Computed values

GeLiNbO₅ [Pnma] (uniaxial strain ε = -1% along [100]) was studied in PBE, where its longest O–neighbour distance in the first coordination sphere equals 1.905 Å and its average strain perpendicular to the loading direction equals 0.260 %.
Ti2W2CN [I-4m2] was studied in PET-OMat-S (machine-learned potential), where its formation enthalpy equals -0.53 eV atom⁻¹.
gamma-MoC [P-6m2] was studied in PET-OMAD-S (machine-learned potential), where its formation enthalpy equals -0.22 eV atom⁻¹. Experimentally, it has a formation enthalpy of -8.4 kJ/mol (simple hexagonal, 298 K).
Within PBEsol, Co₂Ni₂Pd [R3̄m] (at a pressure of 10 GPa) is found to have a cell parameter a of 2.507 Å, a c lattice constant of 30.25 Å, a density ρ of 10.34 g/cm^3, a mean nearest-neighbour (NN) spacing of 2.417 Å, a shortest Ni–neighbor distance in the first coordination shell of 2.395 Å and a longest Ni–neighbour distance in the first coordination sphere of 2.507 Å.
Within PBE+D3(BJ), 1T-HfSe2 [P-3m1] (-1.5% uniaxial strain along [11-20]) is found to have a strain energy per atom of 2.258 meV/atom and a uniaxial stress (+ tensile, − compressive) of -1.787 GPa.
Within SevenNet-0 (machine-learned potential), Hf₂O₆Ti [P3̄m1] is found to have a formation enthalpy of -3.29 eV atom⁻¹.
Within rigid-ion Morse (force field), Mg₅O₆Zn [C2/m] (-3% (001) biaxial strain) is found to have a volume per atom of 9.1 Å^3/atom.
Within PET-OMat-S (machine-learned potential), PbPd₂Y₂ [P4/mbm] (uniaxial strain ε = +1% along [001]) is found to have a volume per atom of 22.9 Å^3/atom. As measured, unstrained PbPd2Y2 (P4/mbm) has a volume of 21.95 Å³/atom (diffraction).
Within rev-vdW-DF2, PbZnSe2 [P-6m2] (at 0.5 GPa) is found to have a relative volume change of -2.410 %.
hexagonal lithium phosphide [P6₃/mmc] was studied in GW (G₀W₀@PBEsol), where its theoretical smallest valence-to-conduction band gap at the same k-point equals 2.926 eV.
Within HSE06@PBE, wurtzite lithium chloride (at a pressure of 4 GPa) is found to have a theoretical VBM–CBM gap of 7.61 eV. When LiCl (rock salt, Fm-3m) at ambient pressure is measured, the band gap is 9.4 eV (mostly low-temperature values).
ordered Sn₀.₁₂₅Si₀.₈₇₅ [P4̄3m] was studied in GFN1-xTB (tight binding), where its K0 equals 85 GPa.
Within rSCAN, NaCl-type barium selenide is found to have a K0 of 39 GPa. In the lab, BaSe (Fm-3m) shows a bulk modulus of 43 GPa (high-pressure x-ray diffraction).
Within PET-OMat-S (machine-learned potential), MgPbS₂ [P3m1] is found to have a volume per atom of 28.9 Å^3/atom.
Within r2SCAN+rVV10, an atomically thin sheet of CrO₆W (remark: doubtful) is found to have a CBM depth below vacuum of 7.18 eV.
wurtzite beryllium selenide was studied in PBEsol (remark: without LO-TO splitting), where its highest phonon wavenumber at q = 0 (without LO–TO splitting) equals 563 cm-1. When BeSe (F-43m) is measured, the highest zone-centre phonon is 501 cm⁻¹ (film, Raman scattering).
C₂GePb [P4̄m2] was studied in LDA, where its elastic Debye temperature θD equals 445.1 K.
Cd₂SeTe₂Zn [P3m1] was studied in Stillinger-Weber (force field), where its G_Hill equals 24.06 GPa, its modulus of elasticity (Hill average) equals 62.27 GPa, its elastic constant C11 equals 83.46 GPa, its elastic constant C12 equals 33.93 GPa, its elastic constant C13 equals 32.20 GPa and its elastic constant C33 equals 90.53 GPa.
Within PBE, ordered Hf₀.₁₂₅Ti₀.₈₇₅Si [Pmmm] (+1.6% axial strain along [010] at fixed cross-section) is found to have a DOS within ~0.4 eV of EF of 0.580 states/eV per atom.
BiSeI [Pnma] was studied in PBEsol+D3 (remark: doubtful), where its hole effective mass (harmonic mean over directions) equals 0.504 m_0.
rutile germania [P4₂/mnm] ((001)-plane biaxial strain: +1.5%, cell clamped out of plane) was studied in PBE, where its mean nearest-neighbour (NN) spacing equals 1.906 Å, its shortest Ge–neighbor distance in the first coordination shell equals 1.906 Å and its longest Ge–neighbour distance in the first coordination sphere equals 1.987 Å.
Within PBEsol, ZnS [P63mc] (+1.5% biaxial strain in the (0001) plane) is found to have a CBM effective mass of 0.16 m_0. Experiment gives unstrained ZnS (hexagonal (C6v)) an electron mass of 0.28 m_e (single crystal).
Within LDA, BaFe2ZrO6 [R3] (remark: doubtful: it includes the strain energy of another functional's geometry) is found to have a formation enthalpy of -2.54 eV atom⁻¹.
Within PET-OMat-S (machine-learned potential), ordered Hf₀.₇₅Zr₀.₂₅N [C2/m] (uniaxial strain ε = -1% along [001]) is found to have a volume per atom of 11.7 Å^3/atom.